DFT results

AlSb (aluminium antimonide) (space group #216), lattice parameters and atomic positions from r2SCAN+rVV10
functional: G0W0 from r2SCAN
calculated E$_{gap}$: 1.99 eV
experiment: band gap = 1.6 eV (sphalerite, 298 K)

L21 GaTiCo$_{2}$
functional: rev-vdW-DF2
net spin moment: 0.25 μ_B/atom
experiment: saturation moment per atom = 0.2 μB (L2_1)

Pb2NbO2(SeO3)2Cl (space group P21)
functional: BLYP
mean atomic volume: 18.9 Å3/atom
experiment: volume = 16.40 Å³/atom (293 K, diffraction)

pyrite-type manganese diselenide
functional: HSEsol
Mn spin moment: 4.43 μ_B
experiment: ordered moment = 5 μB (pyrite, for Mn)

D023 ZrAl3 (space group I4/mmm)
functional: B3LYP
a: 4.028 Å
unit cell dimension c: 17.422 Å
experiment: a = 4.011, c = 17.32 Å (ZrAl3 type (DO23))

tetragonal strontium acetylide
functional: r2SCAN+rVV10
calculated direct gap E$_{g}$^dir: 2.72 eV

In$_{2}$Te$_{3}$ (indium sesquitelluride) (space group #44)
functional: vdW-DF3-opt2
formation enthalpy: -0.25 eV per atom
experiment: In2Te3 (F-43m): formation enthalpy = -192 kJ/mol

Nb$_{2}$Rb$_{3}$AsSe$_{11}$ (space group #9)
functional: rVV10
a: 15.275 Å
b-axis length: 13.332 Å
unit cell dimension c: 10.097 Å
β: 100.04 degrees

Cu3SbSe3 (space group Pnma)
functional: r²SCAN
cohesive energy per atom: 3.30 eV per atom

β-gallia
functional: vdW-DF-cx
elastic constant C$_{33}$: 319 GPa
elastic constant C$_{44}$: 52.0 GPa
elastic constant C$_{66}$: 90.3 GPa

Pb$_{3}$O$_{4}$ (lead tetroxide) (space group #135)
functional: r²SCAN
formation enthalpy: -1.17 eV per atom
experiment: formation enthalpy = -734.7 kJ/mol (tetragonal, 298 K)

P-phase NaNbO3 (space group Pbcm)
functional: revPBE+D3
a: 5.515 Å
b-axis length: 5.591 Å
unit cell dimension c: 15.468 Å
experiment: a = 3.915 Å (perovskite, on the paper's own axes)

CsVO$_{3}$ (cesium vanadium trioxide) (space group #57)
functional: rVV10
mean atomic volume: 19.1 Å3/atom
experiment: volume = 19.11 Å³/atom (diffraction)

rock-salt ytterbium(II) selenide
functional: revTPSS
formation enthalpy: -2.07 eV per atom
experiment: formation enthalpy = -443.9 kJ/mol, or -2.3 eV/atom (298 K, mean of second and third law, EuSe thermal functions used, Knudsen weight loss)

rock-salt strontium monotelluride (space group #225)
functional: revPBE+D3
elastic constant C$_{33}$: 92.6 GPa
elastic constant C$_{44}$: 14.2 GPa
elastic constant C$_{66}$: 14.2 GPa

chalcostibite CuSbS2 (space group Pnma)
functional: OFR2
mean atomic volume: 20.4 Å3/atom
experiment: volume = 20.69 Å³/atom (diffraction)

orthorhombic strontium zirconium oxide (space group #62)
functional: vdW-DF3-opt2
calculated E$_{gap}$: 3.77 eV

cubic CsSnCl3 (space group Pm-3m)
functional: r2SCAN+D3
mean atomic volume: 33.9 Å3/atom
experiment: volume = 33.35 Å³/atom (diffraction)

K$_{2}$SiO$_{3}$ (potassium metasilicate) (space group #14)
functional: r2SCAN+D4
formation enthalpy: -2.55 eV per atom
experiment: K2SiO3 (phase not stated): formation enthalpy = -1548.1 kJ/mol (single crystal, 298.15 K, HF solution calorimetry)

thortveitite-type manganous pyrophosphate
functional: PBE
static ε$_{r}$: 13.2
experiment: static permittivity = 7.34 (powder, microwave dielectric measurement)

NiPS3 (space group C2/m)
functional: revPBE+D3
remark: D3 may have made this false
formation enthalpy: -0.32 eV per atom

L12 PtFe$_{3}$ (space group #221)
functional: revPBE+D3
mean atomic volume: 12.6 Å3/atom
experiment: volume = 12.97 Å³/atom (diffraction)

In$_{6}$S$_{7}$ (hexaindium heptasulfide) (space group #11), single point on the r2SCAN geometry
functional: HSE06
calculated E$_{gap}$: 0.81 eV
experiment: band gap = 0.93 eV (optical band-edge spectroscopy)

Bi$_{2}$Sr$_{2}$O$_{5}$ (space group #62), single point on the r2SCAN geometry
functional: TASK
calculated direct gap E$_{g}$^dir: 3.50 eV